Computed values

ZrMoN₂ (#164), fixed NbMoN₂ cell | r2SCAN meta-GGA | calculated energy gap 0.00 eV
cubic BaPbO3 (Pm-3m) | PBE+U | volume 16.5 Å3/atom [experiment: BaPbO3 (C2/m): volume 15.47 Å³/atom (diffraction)]
KYS₂ (#166), ε = +1.5% along [11-20], all other strain components zero | GGA-PBEsol (remark: doubtful) | electron effective mass 0.56 m_0
ReSSe (#160), fixed HfSSe cell | rev-vdW-DF2 | D(E) averaged from about 0.2 eV below to about 0.2 eV above EF 0.553 states/eV per atom | average vF 3.417 10⁵ m/s | Voigt–Reuss–Hill shear modulus 10.05 GPa | VRH Young's modulus 25.74 GPa | elastic stiffness constant C11 102.0 GPa | elastic stiffness constant C12 75.77 GPa
FePtNi₆ (#123), (001) plane strained biaxially by -1.5% | WC | net spin moment 0.82 Bohr magnetons per atom
W5Mo (Cmmm), -1% uniaxial strain along [100] | GGA-PBE (remark: doubtful: the k-mesh, or the interpolation on it, may be too coarse) | D(E) averaged from about 0.2 eV below to about 0.2 eV above EF 0.504 states/eV per atom
NaBiHfTiO₆ (#216) | AM05 | calculated energy gap 1.25 eV
InGaAs2 (P-4m2), on the lattice of InGaSb2 | r2SCAN meta-GGA | mean nearest-neighbour distance 2.721 Å | mean distance between the arsenic site and the 4 closest atoms 2.751 Å
Li2CoTiO4 (P1), P1 order | rigid-ion Morse (force field) (remark: not the ground state) | volume 9.2 Å3/atom
La₂ScIn₉ (#164), (0001) biaxial strain, ε∥ = +3%, ε⊥ = 0 | WC | D(E) averaged from about 0.4 eV below to about 0.4 eV above EF 0.514 states/eV per atom
Pr₄Ni₂GaGe₄ (#12) | GGA-PBE | length of lattice vector a 16.05 Å | b 4.328 Å | c lattice constant 7.186 Å | ∠(a, c) of the conventional cell 107.1 °
InTe (P-6m2) | PBE+D3(BJ) | minimum optical phonon frequency ω_min at the Γ point (imaginary modes negative) 19.29 cm⁻¹
WMoO6 (P21) | GGA-PBEsol (remark: doubtful) | harmonic average of the effective mass of holes over crystal directions 1.688 m_0
rock-salt VN (Fm-3m) | GGA-PBEsol | volume 8.5 Å3/atom [experiment: volume 8.82 Å³/atom (293 K, diffraction)]
GeSi5N8 (I-4), -1% biaxial strain in the (110) plane | r2SCAN meta-GGA | calculated energy gap 4.28 eV
GaAl₂As₃ (#156), (11-20) plane strained biaxially by +1% | r2SCAN meta-GGA | energy difference ΔE with respect to the unstrained lattice 2.256 meV atom⁻¹ | average in-plane normal stress (+ tensile, − compressive) 1.598 GPa
Zr₃Al₃C₅ (#194) | PET-OMat-S (machine-learned potential) | volume 12.3 Å3/atom
edgarbaileyite (Hg₆Si₂O₇) | DFT-LDA | harmonic average of the effective mass of holes over crystal directions 0.737 m_0
TaSn₃Se₈, two-dimensional crystal | GGA-PBEsol | E_vac − EF 5.55 eV
HfZr₂TiO₈ (#115), external pressure of 16 GPa | GW (G0W0 from PBEsol) | calculated smallest direct gap 4.150 eV
CdZnGeO₄ (#74), fixed CdZnSiO₄ cell | GGA-PBEsol | electron effective mass 0.22 m_0
Janus SnSSe (#156) | HSE06@PBE | calculated energy gap 1.40 eV [experiment: SnSSe (alloy, P-3m1): band gap 1.59 eV (nanostructure, diffuse reflectance)]
ordered Hg₀.₅Zn₀.₅S (#156) | GGA-PBE | electron effective mass 0.08 m_0
BiInSeTe₂, two-dimensional crystal | GGA-PBE | electron effective mass 0.27 m_0
Bi₄O₄TeSe (#65), +1% uniaxial strain parallel to [010] | r2SCAN meta-GGA | calculated smallest direct gap 1.228 eV
graphite (C) (#194), (0001) plane strained biaxially by +1% | r2SCAN+rVV10 | volume 8.9 Å3/atom [experiment: unstrained C (P63/mmc): volume 8.82 Å³/atom (diffraction)]
Ba₂SrHf₃O₉ (#65), external pressure of 20 GPa | GGA-PBEsol | length of lattice vector a 5.673 Å | b 16.99 Å | c lattice constant 4.007 Å | density 8.955 g/cm3 | mean nearest-neighbour distance 2.162 Å | mean distance between the hafnium site and the 6 closest atoms 2.004 Å
Na₂Se (#194) | PBE+D4 | elastic stiffness constant C33 31.45 GPa | elastic stiffness constant C44 16.15 GPa
ordered Si₀.₅Ge₀.₅ (#186), initial symmetry P63mc | B3LYP | calculated energy gap 1.42 eV [experiment: Si0.5Ge0.5 (alloy, amorphous): optical gap 1.43 eV (film, hydrogenated a-Si,Ge:H, about 50 at.% Ge, magnetron sputtered, Tauc plot)]
MnFePtNi (#47), (001) plane strained biaxially by -2.4% | PET-OMat-S (machine-learned potential) | energy difference ΔE with respect to the unstrained lattice 17.89 meV atom⁻¹ | average in-plane normal stress (+ tensile, − compressive) -11.61 GPa
GeSiO4 (P321), +1% biaxial strain in the (0001) plane | GGA-PBEsol (remark: doubtful) | harmonic average of the effective mass of holes over crystal directions 2.149 m_0
ScTeCl, two-dimensional crystal, in-plane uniaxial ε = +1.2%, ⊥ shortest lattice translation | DFT-LDA | CBM depth below vacuum 5.12 eV